Calculated properties

formula; space group; case; functional; remark; result; observed
Ta2AlRh5; P4/mmm; pair in the far arrangement; AM05; -; density of electronic states g(E) within roughly 0.4 eV on either side of the Fermi level 0.371 states/eV per atom; -
tetragonal zircon BiVO4; -; -; rev-vdW-DF2; doubtful: it includes the strain energy of another functional's geometry; formation energy from the elements -2.12 eV per atom; -
In3Se; R-3m; -; r2SCAN+D3(BJ); doubtful: it includes the strain energy of another functional's geometry; formation energy from the elements -0.27 eV per atom; -
ScTaO4; P2_1/c; N_O (next to 1 Sc and 2 Ta), on 1 of 24 sublattice sites; r²SCAN; -; "a-axis lattice constant 5.727 Å; b 4.791 Å; lattice parameter c 5.710 Å; mean distance between the dopant and its 3 nearest neighbours 2.106 Å; relative change in volume per atom 0.590 %"; -
Co3Al (110) surface; Fm-3m; film 7.9 angstroms in thickness; r²SCAN; -; work function Φ 4.96 eV; -
AgSb2F12; P-1; -; LDA; -; density of electronic states g(E) within roughly 0.4 eV on either side of the Fermi level 0.277 states/eV per atom; -
ilmenite-type NaMnCl3; -; V_Mn^0, 30-atom supercell; r²SCAN; -; "total spin magnetic moment of the cell 23 Bohr magnetons; maximum atom-resolved spin moment 4.582 Bohr magnetons"; -
TaNb7; I4/mmm; neutral N interstitial, 32-atom cell, Ta-rich; PBEsol; -; defect formation energy -2.56 eV; -
ordered Hf0.5Zr0.25Ti0.25Te2; -; V_Te^0 (next to 2 Hf and 1 Ti) in a sheet, 36-atom supercell, elemental reference states; TM; doubtful: it includes the strain energy of another functional's geometry; defect formation energy 2.29 eV; -
Mg2La3Au3Sn; Amm2; Ag_Mg, on 1 of 8 sublattice sites; r²SCAN; -; substitutional energy 0.44 eV; -
CoNiAl3; P3m1; -; revTPSS; doubtful: it includes the strain energy of another functional's geometry; energy relative to the composition-weighted average of Co2Al3 and Ni2Al3 in their P-3m1 forms -3.272 meV/atom; -
Cd5Se4Te; I-4; neutral Se vacancy, 30-atom cell; BEEF-vdW; -; "calculated max. energy gap near EF 1.240 eV; calculated energy of the lowest unoccupied state relative to the highest occupied state 1.240 eV"; CdSe0.8Te0.2 (alloy, P63mc): band gap 1.56 eV (film, optical absorption)
SrInP; P3m1; Tl substituting for In, 1 in 9; mBEEF; -; "calculated max. energy gap near EF 0.879 eV; calculated energy of the lowest unoccupied state relative to the highest occupied state 0.879 eV"; -
cubic SrTiO3; Pm-3m; Si_O, on 1 of 24 sublattice sites; SevenNet-l3i5+D3(BJ) (machine-learned potential); -; substitutional energy 9.80 eV; -
ordered Ba2AsCl0.5I0.5; P2/m; Se_Cl, on 1 of 4 sublattice sites; HSE06; -; "a-axis lattice constant 8.374 Å; b 4.736 Å; lattice parameter c 8.472 Å; mean distance between the dopant and its 6 nearest neighbours 3.422 Å; relative change in volume per atom -0.436 %"; -
BaAu3Si; P2_1/m; Sn_Si, on 1 of 6 sublattice sites; MS-PBEl; -; density of electronic states g(E) within roughly 0.4 eV on either side of the Fermi level 0.363 states/eV per atom; -
ordered Cd0.5Zn0.5S (100) surface; P-4m2; film 5.9 angstroms in thickness; r²SCAN; -; ionization potential (IP) 6.07 eV; -
Ag7Cu3; P4mm; (110) surface, 8.0 Å film; r²SCAN; -; surface formation energy 1.12 J/m^2; -
Co2Cu2Al (10-11) surface; R-3m; film 8.8 angstroms in thickness; HSEsol; -; "density of electronic states g(E) within roughly 0.2 eV on either side of the Fermi level 0.184 states/eV per atom; spin polarisation near the Fermi level 16.87 %; maximum atom-resolved spin moment 1.997 Bohr magnetons"; -
CaCu3Si4O12; Im-3; -; MACE-MPA-0 (machine-learned potential); -; "shear modulus (VRH average) 153.4 GPa; VRH-averaged elastic modulus E 381.5 GPa; C11 419.7 GPa; C12 161.4 GPa; C44 172.2 GPa; ω_max(Γ) of the simulation cell 709.6 cm⁻¹"; -
Hf6MoAl (100) surface; I4/mmm; film 11.3 angstroms in thickness; HSEsol; -; density of electronic states g(E) within roughly 0.2 eV on either side of the Fermi level 0.643 states/eV per atom; -
CsRbO2Cl; Cm; -; r2SCAN+D3(BJ); -; density of electronic states g(E) within roughly 0.2 eV on either side of the Fermi level 1.796 states/eV per atom; -
ordered Sr0.5Ca0.5N2; C2; -; HSE06; -; formation energy from the elements -0.32 eV per atom; -
Li3LaNb4O12; Im-3; Zr substituting for Nb, 1 in 8; HSE12; -; density of electronic states g(E) within roughly 0.4 eV on either side of the Fermi level 0.128 states/eV per atom; -